When ferroelectric LiNbO3 [R3c] is calculated with r2SCAN, the atomic volume is 10.6 Å³ per atom. As measured, it has a volume of 10.55 Å³/atom (diffraction).
When VMoAs2 [Pmc2_1, orthorhombic] is calculated with r2SCAN, the atomic volume is 16.0 Å³ per atom.
We ran r2SCAN on La3Sn [Pm-3m, cubic] and found that its atomic volume is 32.2 Å³ per atom. As measured, it has a volume of 33.65 Å³/atom (diffraction).
We ran r2SCAN on HfFeSi2 [Immm, orthorhombic] and found that its atomic volume is 14.0 Å³ per atom.
We ran PBEsol on TaV2C2 [R-3m, rhombohedral] and found that its atomic volume is 10.9 Å³ per atom.
We ran r2SCAN on Ba2VN3 [Cmce, orthorhombic] and found that its atomic volume is 18.4 Å³ per atom.
When ZrCuGe [Pnma, orthorhombic] is calculated with PBEsol, the atomic volume is 15.8 Å³ per atom.
When Pb31SbSe32 [R3m] is calculated with r2SCAN+rVV10, the atomic volume is 28.9 Å³ per atom.
We ran r2SCAN on V3Cr3Si2 [R32, rhombohedral] and found that its atomic volume is 11.9 Å³ per atom.
We ran r2SCAN on YSc7Hf16N16 [Fmmm, orthorhombic] (spin-unpolarized) and found that its atomic volume is 14.2 Å³ per atom.
When SrNb2O6 [P2_1/c, monoclinic] is calculated with r2SCAN, the atomic volume is 13.3 Å³ per atom. Experiment gives it a volume of 13.18 Å³/atom (diffraction).
When TbCrTeO6 [P-31c, trigonal] is calculated with r2SCAN+U, the atomic volume is 12.4 Å³ per atom.
When rock-salt TmSb is calculated with r2SCAN, the atomic volume is 28.5 Å³ per atom. When TmSb (Fm-3m) is measured, the volume is 28.14 Å³/atom (diffraction).
We ran r2SCAN+U on Zn3Ni3(AsO4)4 [P2_1/c, monoclinic] and found that its atomic volume is 12.0 Å³ per atom.
We ran HSE06 on SrAgP [P6_3/mmc, hexagonal] and found that its atomic volume is 23.4 Å³ per atom. When it is measured, the volume is 23.09 Å³/atom (diffraction).
When AsS [Pbcn] is calculated with r2SCAN+D4, the atomic volume is 22.5 Å³ per atom. In experiments on AsS (P21/c), the volume is 24.90 Å³/atom (296 K, diffraction).
We ran r2SCAN on PrPtSi [I4_1md, tetragonal] and found that its atomic volume is 21.7 Å³ per atom.
We ran r2SCAN on HeV12Mo24C24 [R-3, rhombohedral] (spin-unpolarized) and found that its atomic volume is 10.9 Å³ per atom.
When Sr7CrZr8(BO3)16 [P-1, triclinic] is calculated with r2SCAN0, the atomic volume is 11.9 Å³ per atom.
We ran r2SCAN+rVV10 on hcp Hf [P63/mmc] and found that its atomic volume is 22.1 Å³ per atom. In the lab, it shows a volume of 22.38 Å³/atom (diffraction).
We ran r2SCAN on Ni2Si [Pnma, orthorhombic] and found that its atomic volume is 10.6 Å³ per atom. Experimentally, Ni2Si (Pnma) has a volume of 10.92 Å³/atom (diffraction).
We ran r2SCAN+rVV10 on Ge4SiS6 [Cc, monoclinic] and found that its atomic volume is 23.6 Å³ per atom.
When Y2Ge [Pnma, orthorhombic] is calculated with r2SCAN, the atomic volume is 26.0 Å³ per atom.
We ran r2SCAN on Pd23AuSb12Te12 [R3, rhombohedral] and found that its atomic volume is 21.4 Å³ per atom.
We ran r2SCAN on BaRhIn2 [Cmcm, orthorhombic] and found that its atomic volume is 26.1 Å³ per atom.
When NiAl31Bi16Sb16 [C2] is calculated with r2SCAN+rVV10, the atomic volume is 30.3 Å³ per atom.
When Ga2GeTe [P-4m2, tetragonal] is calculated with r2SCAN+rVV10, the atomic volume is 26.1 Å³ per atom.
When Pm3Al [P6_3/mmc, hexagonal] is calculated with r2SCAN, the atomic volume is 28.8 Å³ per atom.
When CuTa2S4 [Pmn2_1, orthorhombic] is calculated with optB86b-vdW, the atomic volume is 17.9 Å³ per atom.
We ran r2SCAN+U on Sr16BiSc7W8O48 [P-1, triclinic] and found that its atomic volume is 13.2 Å³ per atom.
We ran r2SCAN on Ba6La2Fe4O15 [Cc, monoclinic] and found that its atomic volume is 16.1 Å³ per atom.
We ran r2SCAN+rVV10 on Ga5As3Te3 [Pmm2] and found that its atomic volume is 26.1 Å³ per atom.